MACE-MPA-0+D3(BJ) (machine-learned potential) predicts that ZnCa3O4 (Pm-3m) has a Voigt–Reuss–Hill shear modulus of 77.21 GPa, an isotropic Young's modulus in the Voigt–Reuss–Hill (VRH) scheme of 191.7 GPa, a c11 of 233.9 GPa, a c12 of 68.53 GPa, a c44 of 73.77 GPa and a Poisson's ratio (Voigt–Reuss–Hill average) of 0.242.
LAK predicts that ZrTiBa2O6 (P4/mmm) (+1% uniaxial strain along [100]) has a hole effective mass (harmonic mean over directions) of 1.389 mₑ.
DFT (PBEsol) gives WK2OF4 (Cmcm) a formation energy per atom of -2.3 eV/atom.
MACE-MPA-0 (machine-learned potential) gives AlNi (R-3m) a cell volume per atom of 13 Å^3/atom. Measurements on AlNi (Pm-3m) find a volume of 11.96 Å³/atom (diffraction).
DFT (PBE) predicts that LaLuAl2O6 (P4/mmm) has a crystal density of 7.334 g/cm³, a mean distance to the closest neighbouring atom of 2.012 angstrom, a unit cell dimension a of 3.745 angstrom, a unit-cell edge length c of 7.487 angstrom and a mean distance between the lutetium site and the 12 closest atoms of 2.614 angstrom.
DFT (PBE) predicts that BaPbTi2O6 (Pmm2) (+3% biaxial strain in the (100) plane) has a unit cell dimension a of 3.817 angstrom, a cell length b of 8.018 angstrom, a unit-cell edge length c of 4.745 angstrom, a crystal density of 6.131 g/cm³, a mean distance to the closest neighbouring atom of 2.021 angstrom and a minimum first-shell distance around Ti of 1.746 angstrom.
r2SCAN+rVV10 gives AlInCu2O4 (P-3m1) a Voigt–Reuss–Hill shear modulus of 52.21 GPa, an isotropic Young's modulus in the Voigt–Reuss–Hill (VRH) scheme of 141.4 GPa, a c11 of 216.1 GPa, a c12 of 92.86 GPa and a c13 of 113.5 GPa.
DFT (PBE) gives Pd (Cmcm) a D(E) averaged from about 0.2 eV below to about 0.2 eV above EF of 1.566 states/eV per atom and an average Fermi velocity of 3.280 10⁵ m/s.
PBE+D3(BJ) gives Au2AgLiCl8 (P-1) a formation energy per atom of -0.7 eV/atom.
DFT (PBEsol) gives BaB2S4 (Cc) (+1.2% biaxial strain in the (100) plane) (remark: doubtful) a hole effective mass (harmonic mean over directions) of 2.145 mₑ.
PBE+D3(BJ) gives GaCuS2 (P4/mmm) (-2.4% uniaxial strain along [001], other dimensions held) (remark: without LO-TO splitting) a maximum zone-center phonon frequency (no LO-TO splitting) of 375 cm^-1. Experimentally, unstrained GaCuS2 (chalcopyrite, I-42d) has a highest zone-centre phonon of 372 cm⁻¹ (Raman spectroscopy).
DFT (PBE) gives Li2Na2TeSe (R3m) a calculated smallest direct gap of 2.123 eV.
DFT (PBE) predicts that CuNaO (I4/mmm) (+1.5% uniaxial strain along [100]) has a unit-cell edge length c of 4.735 angstrom, a crystal density of 3.599 g/cm³, a mean distance to the closest neighbouring atom of 2.031 angstrom, a minimum first-shell distance around O of 1.853 angstrom, a longest O–X distance (X = first-shell neighbor) of 1.854 angstrom and a mean strain normal to the load axis of -0.446 %. In the lab, unstrained CuNaO (I4/mmm) shows a = 8.861, c = 4.666 Å (diffraction).
DFT (PBE) predicts that Li2GeTeO6 (R3) (-1.5% biaxial strain in the (11-20) plane, other dimensions held) (remark: doubtful) has a hole effective mass (harmonic mean over directions) of 2.001 mₑ and a strain energy Es of 5.680 meV per atom.
DFT (PBE) gives Ni2Co4Fe3Si3 (P-3m1) (+2% biaxial strain in the (0001) plane, other dimensions held) a D(E) averaged from about 0.4 eV below to about 0.4 eV above EF of 0.863 states/eV per atom, a spin polarization near the Fermi level of -50.34 %, a largest local spin magnetic moment μ_spin of 2.835 μB, a strain energy Es of 10.97 meV per atom and an average in-plane stress (σxx + σyy)/2 (tensile > 0) of 7.592 GPa.
PBE+U gives RbK2Fe2F7 (I4/mmm) a largest local spin magnetic moment μ_spin of 3.770 μB.
DFT (PBEsol) predicts that YTe (P-6m2) has a cell volume per atom of 28 Å^3/atom. Experimentally, YTe (Fm-3m) has a volume of 28.30 Å³/atom (diffraction).
optB88-vdW predicts that Y-123 (Cu3Ba2YO7) (+3% uniaxial strain along [100], other dimensions held) has a calculated band-gap energy of 0.0 eV.
DFT-LDA predicts that CaCu5-type Ni5La has a D(E) averaged from about 0.2 eV below to about 0.2 eV above EF of 1.002 states/eV per atom, a spin polarization near the Fermi level of -22.91 % and a largest local spin magnetic moment μ_spin of 0.283 μB.
WC predicts that cubic TiSrO3 (Pm-3m) (-3% biaxial strain in the (001) plane) has a calculated band-gap energy of 1.8 eV. In the lab, unstrained TiSrO3 (Pm-3m) shows a band gap of 3.2 eV (powder, photoelectrochemical photocurrent spectrum).
MACE-MPA-0 (machine-learned potential) gives Ga3ScO6 (R3) (+0.75% uniaxial strain along [11-20]) a strain energy Es of 0.397 meV per atom and a uniaxial stress (+ tensile, − compressive) of 1.622 GPa.
DFT (PBEsol) predicts that α-NaS (+1.6% biaxial strain in the (0001) plane) has a calculated band-gap energy of 0.7 eV.
DFT-LDA predicts that TiLi2O3 (C2/c) (on the lattice of Li2ZrO3) has a calculated smallest direct gap of 2.251 eV.
DFT (PBE) predicts that PdS2 (I41/amd) (remark: doubtful) has a formation energy per atom of 0.1 eV/atom. In experiments on PdS2 (Pbca), the formation enthalpy is -19.4 kcal/mol (298 K).